- Al₂Ru intermetallic (#225), (110) surface, film 6.1 angstroms in thickness: LDA calculated band gap 0.00 eV [lab value: bulk Al2Ru (Fddd): band gap 0.3 eV (polycrystal, 95% dense, Arrhenius fit of resistivity above 500 K)]
- hafnium zirconium oxide HfZrO₄ (#88), (110) surface, film 3.6 angstroms in thickness: HSE06@PBE calculated band gap 5.55 eV
- rhodium oxide Rh₂O₃ (#167), (0001) surface, film 4.7 angstroms in thickness: HSE06 calculated band gap 0.00 eV [lab value: bulk Rh2O3 (Rh2O3-I, corundum, R-3c): optical gap 1.22 eV (indirect, weak transition near 830 nm, reflectance)]
- (110) cubic CdSe surface (#216), film 11.0 angstroms in thickness: HSE06@PBE calculated band gap 1.91 eV [lab value: bulk CdSe (sphalerite, F-43m): band gap 1.7 eV (300 K, direct)]
- (112̄0) CuPt-ordered InGaAs₂ surface, film 8.4 angstroms in thickness: PBE calculated band gap 0.94 eV [lab value: Ga0.5In0.5As (alloy, F-43m): band gap 0.72 eV (polycrystal, 300 K, direct, n = 5e16 to 2.5e18 cm-3, photoconductivity)]
- Mo₃SeS₅ (#8): GLLB-SC calculated band gap 1.15 eV
- MgHgSeTe (#160): HSE06 calculated band gap 0.49 eV
- (001) SnGe₂O₆ surface (#15), film 10.6 angstroms in thickness: HSE06 calculated band gap 2.85 eV